First-principles data

[PBE] Sn3GeO8 (C2/m), -4.5% uniaxial strain along [100]: unit-cell parameter a = 9.014 angstrom, lattice constant b = 6.367 angstrom, c = 4.882 angstrom, theoretical density = 6.599 g/cc, mean distance to the closest neighbouring atom = 1.984 angstrom, shortest bond length from Sn to its first coordination sphere = 2.042 angstrom
[r²SCAN] ScYO3 (No. 167): effective mass of electrons = 0.73 m₀
[PBEsol] AgKI2 (No. 164): direction-averaged hole mass m_h (harmonic mean) = 0.775 m₀
[PBEsol] MgCd2ZnSe4 (Imm2): effective mass of electrons = 0.09 m₀
[PBE0@PBE] low cristobalite (SiO2), +1% uniaxial strain along [110]: calculated direct band gap = 8.004 eV; vs measured: unstrained SiO2 (P42/mnm): optical gap = 8.75 eV (single crystal, 290 K, optical absorption threshold)
[TPSS] hcp Cr: D(E) averaged from about 0.2 eV below to about 0.2 eV above E_F = 1.452 states/eV per atom, avg. Fermi velocity v_F = 3.367 10⁵ m/s, E − E_bcc = 441.5 meV/atom
[PBE] Al3Ga3Au2Ir2 (No. 6), +1.6% uniaxial strain along [001], other dimensions held: D(E) averaged from about 0.2 eV below to about 0.2 eV above E_F = 0.215 states/eV per atom
[PBEsol] Sn2InCuP4 (No. 82), +2.4% uniaxial strain along [001], other dimensions held: E_strain = 4.048 meV/atom, axial stress under uniaxial loading (tensile positive) = 2.508 GPa
[r²SCAN] GaWMg14 (No. 38): D(E) averaged from about 0.4 eV below to about 0.4 eV above E_F = 0.509 states/eV per atom
[PBEsol] VOCl, sheet, +1.2% biaxial strain in its plane: net magnetic moment μ = 0.67 Bohr magnetons per atom
[PBEsol] spinel Cr2MnS4 (remark: not the ground state): wavenumber of the lowest-lying optical phonon at the Brillouin zone centre (negative if imaginary) = 125.5 cm-1
[LAK] β-AlLiH4: effective mass of electrons = 0.57 m₀